DFT (PBEsol) predicts that HfO8Ti2V [Pm, no. 6] has a unit-cell edge length a of 6.012 angstrom, a lattice parameter b of 3.771 angstrom and a c-axis length of 9.064 angstrom.

DFT-LDA gives germanium replacing nitrogen (Ge_N) in CuAu-ordered Al0.5Ga0.5N [P-4m2, no. 115] (1 of 16 replaced) a unit-cell edge length a of 3.170 angstrom, a c-axis length of 4.481 angstrom, an average of the 4 shortest interatomic distances from the doping site of 2.258 angstrom and a relative change in mean atomic volume of 5.319 %.

DFT (PBEsol) gives antimony replacing selenium (Sb_Se) in a sheet of HfSSe (1 of 12 replaced) a unit-cell edge length a of 3.641 angstrom, an out-of-plane distance between the outermost atoms of 3.396 angstrom, an average of the 3 shortest interatomic distances from the doping site of 2.924 angstrom and an areal strain based on area per atom of -0.770 %.

PBE+D3(BJ) gives ordered In0.5Ga0.5S0.25Se0.75 [P3m1, no. 156] (at a (0001) biaxial strain of -0.5%) a unit-cell edge length a of 3.822 angstrom and a c-axis length of 16.32 angstrom.

r2SCAN meta-GGA gives phosphorus replacing sulfur (P_S) in dicopper sulfide [P43212, no. 96] (12.5% P-doped) a unit-cell edge length a of 4.060 angstrom, a c-axis length of 10.60 angstrom, an average of the 6 shortest interatomic distances from the doping site of 2.269 angstrom and a relative change in mean atomic volume of 0.026 %.

DFT (PBEsol) gives bismuth replacing arsenic (Bi_As) (next to 1 Al and 3 Ga) in AlAs3Ga2 [Imm2, no. 44] (doped at 1 in 15, biaxially strained by +0.75% in the (001) plane) a unit-cell edge length a of 4.044 angstrom, a lattice parameter b of 12.12 angstrom, an average of the 4 shortest interatomic distances from the doping site of 2.658 angstrom and a relative change in mean atomic volume of 1.437 %.

PBE+D3(BJ) predicts that GeI2LaY [R3m, no. 160] has a unit-cell edge length a of 4.311 angstrom, a c-axis length of 31.72 angstrom, a crystal density of 5.408 g/cm3, an avg. NN distance rNN of 3.057 angstrom and a mean layer spacing of 10.57 angstrom.

DFT (PBEsol) gives ordered Cd0.5Zn0.5O [Cm, no. 8] a unit-cell edge length a of 12.47 angstrom, a lattice parameter b of 3.384 angstrom, a c-axis length of 8.175 angstrom and a cell angle beta (conventional cell) of 104.5 °.

PBE+D3(BJ) gives CGa2O [Cm, no. 8] a unit-cell edge length a of 5.735 angstrom, a lattice parameter b of 3.308 angstrom, a c-axis length of 5.630 angstrom, a crystal density of 5.536 g/cm3, an avg. NN distance rNN of 1.974 angstrom and a mean interatomic distance between gallium and its 4 nearest neighbouring atoms of 2.018 angstrom.

r2SCAN meta-GGA predicts that ordered AlP0.6As0.4 [R3m, no. 160] has a unit-cell edge length a of 3.926 angstrom and a c-axis length of 48.10 angstrom.

DFT (PBEsol) predicts that ordered Na0.6K0.4F [R-3m, no. 166] has a unit-cell edge length a of 3.449 angstrom and a c-axis length of 42.86 angstrom.

DFT (PBE) predicts that cobalt disilicide [I4/mmm, no. 139] (at a (001) biaxial strain of -1.2%) has a unit-cell edge length a of 3.743 angstrom and a c-axis length of 5.447 angstrom.

DFT (PBE) gives ordered W0.5Mo0.5GeSi [C2/m, no. 12] a unit-cell edge length a of 8.698 angstrom, a lattice parameter b of 3.286 angstrom, a c-axis length of 6.572 angstrom, a crystal density of 9.178 g/cm3, an avg. NN distance rNN of 2.652 angstrom and a cell angle beta (conventional cell) of 112.0 °.

r2SCAN meta-GGA predicts that mercury replacing aluminum (Hg_Al) (next to 3 Ni) in Al4CuNi [P3m1, no. 156] (1 of 16 replaced) has a unit-cell edge length a of 2.779 angstrom, a c-axis length of 12.64 angstrom, an average of the 3 shortest interatomic distances from the doping site of 2.702 angstrom and a relative change in mean atomic volume of 2.099 %.

DFT (PBEsol) gives germanium replacing antimony (Ge_Sb) in ordered GaSb0.5As0.5 [Pmm2, no. 25] (-0.8% (100) biaxial strain ({110} of the parent cubic lattice), 12.5% Ge-doped) a unit-cell edge length a of 4.144 angstrom, a lattice parameter b of 4.162 angstrom, a c-axis length of 5.854 angstrom, an average of the 4 shortest interatomic distances from the doping site of 2.431 angstrom and a relative change in mean atomic volume of -0.897 %.

DFT (PBEsol) predicts that gold replacing nickel (Au_Ni) in Al3NiPtRh [C2, no. 5] (1 of 4 replaced) has a unit-cell edge length a of 4.268 angstrom, a lattice parameter b of 12.82 angstrom, a c-axis length of 2.951 angstrom, an average of the 8 shortest interatomic distances from the doping site of 2.660 angstrom and a relative change in mean atomic volume of 2.498 %.

DFT (PBE) predicts that phosphorus replacing tellurium (P_Te) (next to 2 Mn and 2 Zn) in MnNiTe4Zn2 [Pmm2, no. 25] (doped with 12.5% phosphorus and biaxially strained by +2% in the (001) plane (tetragonal {001})) (remark: doubtful) has a unit-cell edge length a of 4.404 angstrom, a lattice parameter b of 8.758 angstrom, a c-axis length of 5.674 angstrom, an average of the 4 shortest interatomic distances from the doping site of 2.371 angstrom and a relative change in mean atomic volume of -4.667 %.

DFT (PBE) predicts that LuAu2In [Fm-3m] has a unit-cell edge length a of 6.934 angstrom, a crystal density of 13.62 g/cm3, an avg. NN distance rNN of 3.002 angstrom and a minimum interatomic distance of 3.002 angstrom. When LuAu2In (Fm-3m) is measured, a = 6.822 Å (diffraction).

PBE+D3(BJ) predicts that GeI2Y2 [R-3m, no. 166] has a unit-cell edge length a of 4.187 angstrom, a c-axis length of 31.32 angstrom, a crystal density of 5.285 g/cm3, an avg. NN distance rNN of 2.977 angstrom and a mean layer spacing of 10.44 angstrom. When it is measured, a = 4.213, c = 31.48 Å (3-layer polytype).

DFT (PBEsol) predicts that elemental silicon [C2/m, no. 12] has a unit-cell edge length a of 13.81 angstrom, a lattice parameter b of 3.849 angstrom, a c-axis length of 6.330 angstrom, a crystal density of 2.232 g/cm3, an avg. NN distance rNN of 2.339 angstrom and a cell angle beta (conventional cell) of 96.73 °. When Si (cubic, Fd-3m) is measured, the density is 2300 kg/m³.

DFT (PBE) gives CoNiGe2 [Pmc21] a unit-cell edge length a of 3.428 angstrom, a lattice parameter b of 5.941 angstrom, a c-axis length of 5.302 angstrom, a crystal density of 8.085 g/cm3, an avg. NN distance rNN of 2.344 angstrom and a minimum interatomic distance of 2.340 angstrom.

r2SCAN meta-GGA gives a nanosheet of HfO3Sn a unit-cell edge length a of 5.371 angstrom, an avg. NN distance rNN of 2.091 angstrom, an out-of-plane distance between the outermost atoms of 4.409 angstrom and a mean interatomic distance between tin and its 3 nearest neighbouring atoms of 2.158 angstrom.

r2SCAN meta-GGA gives lutetium replacing scandium (Lu_Sc) in ScSn3 [P63/mmc, no. 194] (16.7% Lu-doped) a unit-cell edge length a of 6.307 angstrom, a c-axis length of 5.757 angstrom, an average of the 12 shortest interatomic distances from the doping site of 3.301 angstrom and a relative change in mean atomic volume of 0.668 %.

rVV10 gives 3R-MoS2 [R3m] a unit-cell edge length a of 3.217 angstrom, a c-axis length of 18.48 angstrom, a crystal density of 4.813 g/cm3, an avg. NN distance rNN of 2.435 angstrom and a mean layer spacing of 6.160 angstrom. Experiment gives MoS2 (R3m) a = 3.163, c = 18.37 Å (diffraction) and a density of 5.0098 g/cm³ (3R, single crystal).

DFT (PBEsol) predicts that antimony replacing silicon (Sb_Si) in disilicon dinitride oxide [Cmc21, no. 36] (1 of 12 replaced) has a unit-cell edge length a of 9.089 angstrom, a lattice parameter b of 5.544 angstrom, a c-axis length of 4.912 angstrom, an average of the 4 shortest interatomic distances from the doping site of 2.039 angstrom and a relative change in mean atomic volume of 3.027 %.

DFT (PBE) predicts that indium replacing lead (In_Pb) in A15 Nb3Pb (12.5% In-doped) has a unit-cell edge length a of 5.362 angstrom, an average of the 12 shortest interatomic distances from the doping site of 2.975 angstrom and a relative change in mean atomic volume of -0.330 %.

DFT (PBEsol) gives Sr3CdGe4Si [Cm] a unit-cell edge length a of 12.16 angstrom, a lattice parameter b of 4.278 angstrom, a c-axis length of 8.892 angstrom, a crystal density of 5.262 g/cm3, an avg. NN distance rNN of 2.766 angstrom and a cell angle beta (conventional cell) of 108.8 °.

DFT (PBEsol) predicts that Mo3V [Cmmm, no. 65] has a unit-cell edge length a of 3.095 angstrom, a lattice parameter b of 4.415 angstrom, a c-axis length of 8.637 angstrom, a crystal density of 9.531 g/cm3, an avg. NN distance rNN of 2.629 angstrom and a minimum interatomic distance of 2.607 angstrom.

r2SCAN meta-GGA gives Bi substituting for S in Cd3S2Se [P-3m1] (25% Bi) a unit-cell edge length a of 3.921 angstrom, a c-axis length of 10.18 angstrom, an average of the 6 shortest interatomic distances from the doping site of 3.151 angstrom and a relative change in mean atomic volume of 6.791 %.

DFT (PBE) predicts that SrCaW2O8 [I-4] has a unit-cell edge length a of 5.394 angstrom, a c-axis length of 11.79 angstrom, a crystal density of 6.033 g/cm3, an avg. NN distance rNN of 1.922 angstrom and a mean interatomic distance between tungsten and its 4 nearest neighbouring atoms of 1.799 angstrom.

DFT (PBEsol) predicts that ordered Ta0.5Nb0.5 [Cmmm, no. 65] has a unit-cell edge length a of 3.272 angstrom, a lattice parameter b of 4.649 angstrom, a c-axis length of 4.633 angstrom, a crystal density of 12.91 g/cm3, an avg. NN distance rNN of 2.836 angstrom and a minimum interatomic distance of 2.836 angstrom.

DFT (PBE) gives titanium replacing scandium (Ti_Sc) in ordered Sc0.8In0.2N [I4/m, no. 87] (1 of 12 replaced) a unit-cell edge length a of 7.184 angstrom, a c-axis length of 4.531 angstrom, an average of the 6 shortest interatomic distances from the doping site of 2.181 angstrom and a relative change in mean atomic volume of -1.262 %.